CsGaS2-mC16(001) surface [C2/c, #15], film 11.0 angstroms in thickness by PBE -> computed band gap 2.65 eV
MnWSi2(010) surface [Amm2, #38], film 4.5 angstroms in thickness by PBEsol (remark: doubtful) -> avg. NN distance rNN 2.290 Å, separation of the film's two opposite outermost atomic planes 3.740 Å, shortest interatomic distance 1.969 Å
L10 PtFe(110) surface [P4/mmm, #123], film 7.6 angstroms in thickness by PBEsol -> avg. NN distance rNN 2.605 Å, separation of the film's two opposite outermost atomic planes 5.628 Å, shortest interatomic distance 2.604 Å
ordered Hf0.75Zr0.25Mo2 [R3m, #160], point defect V(Mo)^{×} (site 2 of 4), 36-atom cell, chemical potentials of the pure elements by PBEsol -> E_form 3.33 eV
Hf3Ge3N8 [Imm2, #44] by MACE-MPA-0 (machine-learned potential) -> polycrystalline shear modulus in the Voigt-Reuss-Hill approximation 68.27 GPa, isotropic Young's modulus in the Voigt–Reuss–Hill (VRH) scheme 180.4 GPa, VRH Poisson's ratio 0.321
TiNbRuAl2 [I4mm, #107] by LDA (remark: doubtful: it includes the strain energy of another functional's geometry) -> heat of formation -0.38 eV per atom
HfSi4C5 [I-4], (100) surface, 14.1 Å film by PBEsol -> surface energy 3.69 J/m2
NbWSe4 [Cm, #8], sheet, thickness 1 layer by PBE+D3(BJ) -> density of states within about 0.2 eV of the Fermi energy 0.595 states/eV per atom
rhombohedral WS2 by GLLB-SC -> computed band gap 1.38 eV [lab value: optical gap 2.07 eV (3R)]
ordered Nb3Al0.5In0.5 [Pm-3, #200] by r²SCAN -> crystallographic density Dx 8.058 g cm⁻³, avg. NN distance rNN 2.625 Å, lattice parameter along the a axis 5.243 Å, average distance from Al to its 12 nearest neighbors 2.909 Å, average distance from In to its 12 nearest neighbors 2.953 Å
In4O3Te3(010) surface [Cm, #8], film 4.2 angstroms in thickness by PBEsol -> avg. NN distance rNN 2.305 Å, separation of the film's two opposite outermost atomic planes 3.776 Å, shortest interatomic distance 2.062 Å
alpha-CsCl [Pm-3m] by PBEsol -> static relative permittivity 8.4 [lab value: static permittivity 7.2 (table mostly at 300 K)]
ordered In0.5Ga0.5Sb [Pmn2_1, #31] by PBE -> lattice parameter along the a axis 4.541 Å, lattice parameter b 9.118 Å, unit cell dimension c 6.408 Å, crystallographic density Dx 5.358 g cm⁻³, avg. NN distance rNN 2.732 Å, average distance from In to its 4 nearest neighbors 2.856 Å
CaYAgGe(100) surface [C2/m, #12], film 5.5 angstroms in thickness by rev-vdW-DF2 -> density of states within about 0.2 eV of the Fermi energy 0.636 states/eV per atom
GeTiO4 [Cmmm, #65], point defect Sc(Ti), 1-in-4 replacement by PBE -> lattice parameter along the a axis 6.482 Å, lattice parameter b 6.577 Å, unit cell dimension c 2.950 Å, mean dopant–neighbour distance over the 6 closest atoms 2.076 Å, per-atom volume change ΔV/V0 2.248 %
TiWAl6 [P4/mmm], Mo substituting for W, 1 in 4 by PBEsol -> substitutional energy -0.64 eV
NbSSe, P substituting for Se in a sheet, 25% P by r²SCAN -> distance between the outermost atomic planes 3.299 Å, mean dopant–neighbour distance over the 3 closest atoms 2.452 Å, areal strain based on area per atom 0.017 %
AgCuNiSn [F-43m], (110) surface, 6.5 Å film by PET-OMat-S (machine-learned potential) -> surface energy 0.91 J/m2
In3Sn [Cm, #8] by r2SCAN+D3(BJ)+SOC -> density of states within about 0.2 eV of the Fermi energy 0.285 states/eV per atom
2H-WSe2 [P63/mmc], neutral Se vacancy, 24-atom cell, W-rich by MACE-MPA-0 (machine-learned potential) (remark: doubtful: it includes the strain energy of another functional's geometry) -> E_form 1.57 eV
TaVO5 [P2/m, #10] by PBE (remark: doubtful: it includes the strain energy of another functional's geometry) -> heat of formation -2.53 eV per atom
LaAlO3 [Imma, #74], point defect Zn(Al), x_Zn = 12.5% by PBEsol+U -> M_tot per cell 0.924 μ_B, maximum site-projected spin moment 0.058 μ_B
herzenbergite (SnS) by rVV10 -> lattice parameter along the a axis 11.50 Å, lattice parameter b 4.067 Å, unit cell dimension c 4.428 Å, crystallographic density Dx 4.835 g cm⁻³, avg. NN distance rNN 2.684 Å, mean interlayer d-spacing 5.750 Å [lab value: a = 3.98, b = 4.33, c = 11.18 Å (orthorhombic layered, on the paper's own axes), density 5.22 g/cm³ (orthorhombic, 298 K)]
Ga2AlSb3(100) surface [I-4m2, #119], film 8.8 angstroms in thickness by PBE -> E_vac − E_CBM 4.03 eV